DFT results

We ran r²SCAN+rVV10 on LiTeBr4(011) surface in Cccm and found that its ionization energy is 6.3 eV. We ran RPBE on zinc blende cadmium telluride(110) surface in F-43m (remark: relaxed again to a volume 9% larger than its try's) and found that its RPBE ΔE_ads(*H) is 1.63 eV. When FeVO4 (iron vanadate) in Cc is calculated with DFT (r2SCAN), the bulk modulus K is 116 GPa. In experiments on FeVO4 (P2/c), the bulk modulus is 174 GPa (high-pressure powder XRD). We ran r²SCAN+U on CrTiTaO6 in P42nm and found that its formation energy from the elements is -3.0 eV per atom. We ran r²SCAN+U on ZnV3O8 in Iba2 and found that its modulus of rigidity (G) is 46 GPa and its elastic modulus (E) is 122 GPa. When Nb5Re in Cmmm is calculated with DFT (r2SCAN), the ⟨γ⟩_Wulff is 2.59 J m⁻², the percentage of total facet area from the dominant form in the equilibrium morphology is 39.4 %, the flatness of the equilibrium crystal shape is 1.02, the elongation of the equilibrium crystal shape is 1.01, the Wulff shape sphericity Ψ is 0.96 and the nanoparticle formation energy (size 5 nm) is 0.191 eV per atom. When ordered Cd0.75Zn0.25Se in I-42m is calculated with r²SCAN+rVV10, the calculated band-gap energy is 1.1 eV. We ran DFT (r2SCAN) on CaIn in I4/mmm and found that its magnetic moment is 0.0 μB per atom. When HoSbTe3 in R-3m is calculated with r²SCAN+D4, the exfoliation energy per unit area is 14.1 meV Å⁻². When neutral V_O in brownmillerite dicalcium aluminate (at the O-rich extreme) is calculated with r²SCAN+rVV10, the formation energy E_f is 6.4 eV. We ran r²SCAN+rVV10 on Tb2NiBi4 in P-4m2 and found that its modulus of rigidity (G) is 32 GPa and its elastic modulus (E) is 84 GPa. When stibioclaudetite (SbAsO3) in P21/c is calculated with r²SCAN+rVV10, the mass per unit volume is 5.12 g cm⁻³, the signed distance to the hull of all other phases (positive above) is -15 meV atom⁻¹ and the cohesive energy E_c is 4.27 eV per atom. We ran hybrid DFT (HSE06) on Co(H2PO2)Cl·H2O in Pbca and found that its calculated band-gap energy is 4.8 eV. We ran DFT (r2SCAN) on LiPr2Zn16 in R3m and found that its modulus of rigidity (G) is 51 GPa and its elastic modulus (E) is 127 GPa. When Li3Rh2Bi2(0001) surface in R3m is calculated with DFT (r2SCAN) (remark: perhaps lowered by a distortion), the surface energy γ is 0.6 J m⁻². We ran HSEsol on monoclinic palladium diselenide and found that its calculated band-gap energy is 0.7 eV. As measured, PdSe2 (layered pentagonal, Pbca) has a band gap of 0.49 eV (300 K, photoconductor spectral response).